Computed values

| formula | space group | case | method | result | observed |
|---|---|---|---|---|---|
| monoclinic Lu1 O4 W1 | No. 13 | under 20 GPa pressure | r²SCAN | density of states within about 0.4 eV of the Fermi level 0.425 states/eV per atom | - |
| tetragonal Ga3 In3 La2 Sc4 | No. 139 | - | HSE | volume 23 Å³/atom | - |
| hexagonal Cl2 Mg1 | No. 186 | - | r2SCAN+D4 | volume 22 Å³/atom | Cl2 Mg1 (P-3m1): volume 22.68 Å³/atom (diffraction) |
| monoclinic Ca1 O4 Sr1 | No. 5 | - | GGA-PBEsol | lowest optical phonon at the zone centre (negative if imaginary) 130.7 cm⁻¹; mean electronic relative permittivity 3.439; long-wavelength refractive index (mean over directions) 1.854 | - |
| W6PtAg | Pm-3 | on the lattice of Nb6PtAg | HSE12s+SOC | calculated band gap 0.0 eV | - |
| orthorhombic Sb2Se3 | Pnma | -3% biaxial strain in the (010) plane, other dimensions held | SevenNet-0+D3(BJ) (machine-learned potential) | energy relative to the unstrained cell 10.11 meV/atom; mean in-plane stress, positive in tension -2.316 GPa | - |
| InAt3 | C2/m | - | PET-MAD-S 1.6+D3(BJ) (machine-learned potential) | energy of formation -0.6 eV/atom | - |
| K2MgSnS4 | I-42m | on the lattice of K2MgGeS4 | GGA-PBEsol | static permittivity 8 | - |